First-principles data

Task: estimate the MACE-MPA-0 (machine-learned potential) result for rhombohedral intermetallic Sc2Ag5Al (space group R-3m, rhombohedral) (-3% uniaxial deformation along [11-20]).
Answer: volume 18.4 Å³ per atom

Q: What does PBE give for tetragonal GeHfO8Zr2 (space group P-4m2, tetragonal)?
A: The volume is 11.2 Å³ per atom.

Q: What does LDA give for CoNiGe4 (space group R-3m)?
A: The volume is 14.4 Å³ per atom.

Task: estimate the MACE-MPA-0 (machine-learned potential) result for monoclinic GeN4Si2 (space group Pm, monoclinic) ((100) plane strained biaxially by -0.75%).
Answer: volume 11.1 Å³ per atom

Task: estimate the PBEsol result for zinc-blende AlSb ((111) plane strained biaxially by +2.4%).
Answer: volume 30.4 Å³ per atom
Experimentally, unstrained AlSb (F-43m) has a volume of 28.86 Å³/atom (diffraction).

Task: estimate the PET-OMAD-S (machine-learned potential) result for orthorhombic barium bismuth arsenide Ba4BiAs (space group Cmcm, orthorhombic) ((100) plane strained biaxially by +0.75%).
Answer: volume 40.2 Å³ per atom

Q: What does GFN1-xTB (tight binding) give for 3C-CSi (+2% uniaxial deformation along [110])?
A: The volume is 11.4 Å³ per atom.
Experiment gives unstrained CSi (F-43m) a volume of 10.35 Å³/atom (diffraction).

Task: estimate the PBE+U result for rhombohedral barium gadolinium rhodium oxide Ba3GdRhO6 (space group R-3c, rhombohedral).
Answer: volume 16.6 Å³ per atom

Task: estimate the non-SCC DFTB (tight binding) result for monoclinic O2Si (space group C2, monoclinic) ((001) plane strained biaxially by -2%).
Answer: volume 15.7 Å³ per atom
Measurements on unstrained O2Si (P3221) find a volume of 12.56 Å³/atom (diffraction).

Q: What does MACE-MPA-0 (machine-learned potential) give for Mg4GeSiO8 (space group F-43m)?
A: The volume is 10.1 Å³ per atom.

Task: estimate the vdW-DF-cx result for NiPS3 (space group C2/m) (+1% uniaxial strain along [100]) (remark: not the ground state; doubtful).
Answer: volume 17.9 Å³ per atom

Q: What does PBEsol give for rhombohedral bismuth aluminum oxide BiAlO3 (space group R3m, rhombohedral)?
A: The volume is 11.1 Å³ per atom.

Q: What does PBEsol give for anatase TiO2 (space group I41/amd) (-0.75% biaxial strain in the (001) plane)?
A: The volume is 11.3 Å³ per atom.
Experimentally, unstrained TiO2 (I41/amd) has a volume of 11.17 Å³/atom (diffraction).

Task: estimate the GFN1-xTB (tight binding) result for rhombohedral Ge5Si4Sn (space group R3m, rhombohedral) ((0001) plane strained biaxially by +2%).
Answer: volume 24.7 Å³ per atom

Task: estimate the PET-OMAD-S (machine-learned potential) result for GeSb2Se4 (space group I-4m2) (at 4 GPa).
Answer: volume 23.8 Å³ per atom

Task: estimate the MACE-MPA-0 (machine-learned potential) result for cubic barium osmium aluminum selenide Ba2OsAlSe6 (space group Fm-3m, cubic).
Answer: volume 25.9 Å³ per atom